r²SCAN predicts that ZrMoBC [Cmcm, No. 63] has an E_f of -0.74 eV atom⁻¹.
diffusion Monte Carlo on cohesion (with LDA's fixed nodes) predicts that SiB2CS2 [P3m1, No. 156] has a cohesive energy E_coh from diffusion quantum Monte Carlo of 5.51 eV atom⁻¹.
r²SCAN gives NbAuSn2 [Imma, No. 74] an E_f of 0.03 eV atom⁻¹.
r²SCAN predicts that rubidium metaphosphate (RbPO3) [P21/c, No. 14] has a mass per unit volume of 3.29 g/cm³, an energy relative to competing phases of -85 meV per atom and an E_coh of 4.98 eV atom⁻¹.
r²SCAN gives CsAgI2 [C2/c, No. 15] an incompressibility of 13 GPa.
r²SCAN gives Zn2Ga3Ge5 [P-3m1, No. 164] a magnetic moment of 0.00 Bohr magnetons per atom.
r²SCAN gives Sr3LaWN5 [P2/c, No. 13] an E_f of -1.21 eV atom⁻¹.
r²SCAN predicts that Mg6Bi3As [R-3, No. 148] has a volume of 29.5 Å^3/atom.
PBEsol gives Al2Ge2O7 [P1, No. 1] a volume of 9.9 Å^3/atom. When Al2Ge2O7 (C2/c) is measured, the volume is 11.39 Å³/atom (diffraction).
r²SCAN predicts that Sc2Hf2Mn6NiAl [P-3m1, No. 164] has a maximum on-site magnetic moment of 3.23 μ_B, a μ_0M of 0.00 T, a magnitude of the spin polarization at the Fermi level of 0.00 % and an energy of the lowest non-ferromagnetic order relative to the ferromagnetic state of -53 meV per magnetic atom.
r2SCAN+U+rVV10 gives AlSnNbO6 [P2, No. 3] (non-spin-polarized) an E_f of -2.75 eV atom⁻¹.
r²SCAN gives Mn2Ti3N3 [I4/mmm, No. 139] an E_f of -1.40 eV atom⁻¹.